Simulation summary

compound, space group, case, experimental value, method, result
CrBiMoSb3, "Pm, #6", +2.4% uniaxial strain along [100], -, DFT-PBEsol, "density of states within about 0.2 eV of the Fermi level 0.818 states/eV per atom; spin polarisation near the Fermi level -15.82 %; largest spin moment on one atom 2.996 μB; energy relative to the unstrained cell 3.658 meV/atom; uniaxial stress, positive in tension 2.263 GPa"
Al4P3As, "Amm2, #38", -, -, DFT-PBE, longitudinal speed of sound in a polycrystal 7.225 km/s; transverse speed of sound in a polycrystal 4.123 km/s; elastic Debye temperature 490.6 K
Al2PAs, "R3m, #160", +3.6% biaxial strain in the (0001) plane, -, DFT-PBEsol, strain normal to the (0001) plane -1.850 %
LaYTaNbO8, "P2, #3", -, -, MACE-MPA-0 (machine-learned potential), energy of formation -3.34 eV per atom
CoNiGeSi, Pmn21, -, -, SevenNet-0 (machine-learned potential), bulk modulus 162 GPa
platinum monogermanide, "P63/mmc, #194", -, PtGe (Pnma): volume 16.14 Å³/atom (diffraction), PET-OMAD-S (machine-learned potential), volume 16.9 Å³ per atom
cubic perovskite strontium titanium trioxide, -, -2% uniaxial strain along [001], unstrained SrTiO3 (Pm-3m): electronic permittivity 6.2 (from n squared), DFT-PBEsol, lowest optical phonon at the zone centre (negative if imaginary) -121.6 cm⁻¹; mean electronic relative permittivity 6.358
CrCl3, -, "sheet, +1.5% biaxial strain in its plane", -, hybrid DFT (HSE06), largest spin moment on one atom 2.764 μB